## GdAu [Immm, #71]
DFT-r2SCAN results
shear modulus: 23.1 GPa
Young's modulus: 63.5 GPa

## Tl2AgCuF6 [Fm-3m]
r²SCANh results
volume: 15 Å³/atom

## CaBe2AsP [P-3m1, #164]
DFT-r2SCAN results
density: 3.24 g/cm³
energy above competing phases: 6 meV/atom
cohesive energy: 3.99 eV/atom

## Cs2Rb2BeP2 [R-3m, #166]
r²SCAN+rVV10 results
density: 3.21 g/cm³
energy above competing phases: 8 meV/atom
cohesive energy: 2.53 eV/atom

## BeNi3S4 [Pmm2]
a learned potential, on a structure that the potential relaxed and DFT didn't results
volume by a learned potential, on a structure that it relaxed and DFT didn't: 15.41 Å³ per atom
formation energy by a learned potential, on a structure that it relaxed and DFT didn't: -0.609 eV per atom
energy above rivals by a learned potential, on a structure that it relaxed and DFT didn't: 71 meV per atom

## Na3CuF6 [P21/c]
DFT-PBE results
volume: 13 Å³/atom

## Si6C8N3F15 [P3, #143]
DFT-PBEsol results
magnetic moment: 0.0 μB/atom

## Li2AuBi [Cmcm, #63]
DFT-r2SCAN results
volume: 21 Å³/atom
experiment: Li2AuBi (F-43m): volume 18.38 Å³/atom (diffraction)

## MnIrPt [P4mm, #99]
DFT-r2SCAN results
volume: 14 Å³/atom

## lithium chromate(V) [I-42m, #121]
r²SCAN+U results
magnetic moment: 0.1 μB/atom

## Ag2Pb3Se4 [R-3m, #166]
r²SCAN+rVV10 results
density: 8.08 g/cm³
energy above competing phases: 20 meV/atom

## CuZnBS3 [C2221, #20]
an optimally tuned hybrid with spin-orbit coupling results
calculated band gap: 3.2 eV

## RbTaSe3 [Cmc21, #36]
DFT-HSE06 results
calculated least direct gap: 0.19 eV

## FeZn3 [P63/mmc]
DFT-r2SCAN results
volume: 13 Å³/atom

## manganic hydroxide [P212121, #19]
r²SCAN+U+rVV10 results
formation energy: -1.4 eV/atom
experiment: Mn(OH)3 (amorphous): formation enthalpy -212 kcal/mol (298 K)

## Cs3SnF5 [Pm, #6], metal: Ca
DFT-r2SCAN results
reduction limit against Ca: 2.58 V
capacity for Ca of the first step of reduction: 88 mAh/g